DFT results

CrFe3O8Sr4 (space group I4/mmm) by r2SCAN meta-GGA → max. atomic moment 3.33 μ_B, J_s 0.00 T, abs(P(E_F)) 98 %, energy of the lowest non-ferromagnetic order relative to the ferromagnetic state -115 meV per magnetic atom
Ni2In-type GeMnNi by r2SCAN meta-GGA → max. atomic moment 3.73 μ_B, J_s 0.00 T, abs(P(E_F)) 0.0 %, energy of the lowest non-ferromagnetic order relative to the ferromagnetic state -18 meV per magnetic atom
GeIrMn (space group P-62m) by r2SCAN meta-GGA → max. atomic moment 3.93 μ_B, J_s 1.04 T, abs(P(E_F)) 16 %, energy of the lowest non-ferromagnetic order relative to the ferromagnetic state 40 meV per magnetic atom
FeThI5Cl (space group P1) by r²SCAN+U (remark: the magnetic order is undecided) → max. atomic moment 3.61 μ_B, J_s 0.00 T, energy of the lowest non-ferromagnetic order relative to the ferromagnetic state 0.0 meV per magnetic atom
Na2CrCl4 (space group P21/c) by DFT (PBE) → max. atomic moment 3.36 μ_B, J_s 0.00 T, energy of the lowest non-ferromagnetic order relative to the ferromagnetic state -8 meV per magnetic atom
Co3GeNiO8 (space group R3m) by r²SCAN+U → max. atomic moment 1.22 μ_B, abs(P(E_F)) 100 %
full-Heusler Co2HfSi by r²SCAN+rVV10 → max. atomic moment 1.17 μ_B, J_s 0.45 T, abs(P(E_F)) 100 %, energy of the lowest non-ferromagnetic order relative to the ferromagnetic state 147 meV per magnetic atom
Ba2Ca2Mn3O9 (space group P3) by r2SCAN meta-GGA → max. atomic moment 3.96 μ_B, J_s 0.00 T, energy of the lowest non-ferromagnetic order relative to the ferromagnetic state -135 meV per magnetic atom
Cl6ReZn (space group Fm-3m) by r2SCAN meta-GGA → max. atomic moment 1.77 μ_B, J_s 0.00 T, energy of the lowest non-ferromagnetic order relative to the ferromagnetic state -23 meV per magnetic atom
Al2Fe2Mo2O13 (space group P312) by r2SCAN meta-GGA (remark: the magnetic order is undecided) → max. atomic moment 1.61 μ_B, J_s 0.00 T
Ac2CuFeO6 (space group R-3) by r²SCAN+U → max. atomic moment 3.73 μ_B, J_s 0.28 T
TlBa2PrCu2O7 (space group P4/mmm) by r2SCAN meta-GGA (remark: 4f moments left out) → max. atomic moment 0.49 μ_B, J_s 0.00 T, energy of the lowest non-ferromagnetic order relative to the ferromagnetic state -54 meV per magnetic atom
BaCaMn2O6 (space group P31c) by r2SCAN meta-GGA → max. atomic moment 2.42 μ_B, J_s 0.00 T, energy of the lowest non-ferromagnetic order relative to the ferromagnetic state -47.5 meV per magnetic atom
calcite-type chromium borate by r²SCAN+U (remark: the magnetic order is undecided) → max. atomic moment 2.49 μ_B, J_s 0.81 T, energy of the lowest non-ferromagnetic order relative to the ferromagnetic state 0.0 meV per magnetic atom
K2CoPd2S4 (space group Fmmm) by r2SCAN meta-GGA → max. atomic moment 1.09 μ_B, J_s 0.00 T, energy of the lowest non-ferromagnetic order relative to the ferromagnetic state -4 meV per magnetic atom
GaMn3Ti2 (space group C2/m) by r2SCAN meta-GGA → max. atomic moment 3.03 μ_B, J_s 0.00 T, abs(P(E_F)) 0.0 %
CMn2O6Se (space group Pmc21) by r²SCAN+U → max. atomic moment 4.25 μ_B, J_s 0.00 T, energy of the lowest non-ferromagnetic order relative to the ferromagnetic state -17 meV per magnetic atom
spinel-type AlFe2O4 by r²SCAN+U → max. atomic moment 3.77 μ_B, J_s 0.00 T, energy of the lowest non-ferromagnetic order relative to the ferromagnetic state -4 meV per magnetic atom
LaCeIr4 (space group F-43m) by r2SCAN meta-GGA → max. atomic moment 0.74 μ_B, J_s 0.08 T, abs(P(E_F)) 66 %, energy of the lowest non-ferromagnetic order relative to the ferromagnetic state 0.0 meV per magnetic atom
sodium nickel oxide (space group Pna21) by r²SCAN+U → max. atomic moment 1.84 μ_B, J_s 0.00 T, energy of the lowest non-ferromagnetic order relative to the ferromagnetic state -140.5 meV per magnetic atom [experiment: NaNiO2 (monoclinic Jahn-Teller distorted layered structure, C2/m): ordered moment 1 μB (powder, for Ni, neutron diffraction)]
Au2Gd (space group P6222) by r2SCAN meta-GGA → max. atomic moment 7.14 μ_B, J_s 1.32 T, abs(P(E_F)) 2 %, energy of the lowest non-ferromagnetic order relative to the ferromagnetic state 17 meV per magnetic atom
manganese(II) oxide (space group I-4m2) by r²SCAN+U → max. atomic moment 3.99 μ_B, J_s 0.00 T, energy of the lowest non-ferromagnetic order relative to the ferromagnetic state -178.1 meV per magnetic atom [experiment: MnO (Fm-3m): ordered moment 5 μB (for Mn, neutron diffraction)]
TiZn (space group P4/mmm) by r2SCAN meta-GGA → max. atomic moment 0.74 μ_B, J_s 0.00 T, abs(P(E_F)) 0.0 %, energy of the lowest non-ferromagnetic order relative to the ferromagnetic state -4.9 meV per magnetic atom
FeO2 (space group P-1) by r2SCAN meta-GGA → max. atomic moment 3.84 μ_B, J_s 0.00 T, abs(P(E_F)) 0.0 %, energy of the lowest non-ferromagnetic order relative to the ferromagnetic state -183 meV per magnetic atom
FePdRhSn (space group I-4m2) by r2SCAN meta-GGA → max. atomic moment 3.23 μ_B, J_s 0.67 T, abs(P(E_F)) 36 %, energy of the lowest non-ferromagnetic order relative to the ferromagnetic state 17.1 meV per magnetic atom
CrNaO6Ti2 (space group Cmmm) by r²SCAN+U → max. atomic moment 2.21 μ_B, J_s 0.00 T, energy of the lowest non-ferromagnetic order relative to the ferromagnetic state -244 meV per magnetic atom
KFePO4 (space group I-4) by r²SCAN+rVV10 → max. atomic moment 3.29 μ_B, J_s 0.00 T, energy of the lowest non-ferromagnetic order relative to the ferromagnetic state -4 meV per magnetic atom
FeO7ScZn4 (space group P3m1) by r²SCAN+U → max. atomic moment 3.77 μ_B, J_s 0.00 T, energy of the lowest non-ferromagnetic order relative to the ferromagnetic state -229 meV per magnetic atom
MnZn2 (space group P6/mmm) by DFT (PBE) → max. atomic moment 3.31 μ_B, J_s 0.00 T, abs(P(E_F)) 0.0 %, energy of the lowest non-ferromagnetic order relative to the ferromagnetic state -44 meV per magnetic atom
cesium chromium trichloride (space group Cmcm) by HSE06 hybrid DFT → max. atomic moment 3.45 μ_B, J_s 0.00 T, energy of the lowest non-ferromagnetic order relative to the ferromagnetic state -49 meV per magnetic atom [experiment: CsCrCl3 (phase not stated): ordered moment 3.2 μB (for Cr, neutron diffraction)]
MnFeCrTcO6 (space group R3) by r²SCAN+U → max. atomic moment 4.01 μ_B, J_s 0.00 T, energy of the lowest non-ferromagnetic order relative to the ferromagnetic state -146 meV per magnetic atom
rinneite Cl6FeK3Na by r²SCAN+U+rVV10 (remark: the magnetic order is undecided) → max. atomic moment 3.62 μ_B, J_s 0.00 T, energy of the lowest non-ferromagnetic order relative to the ferromagnetic state 0.0 meV per magnetic atom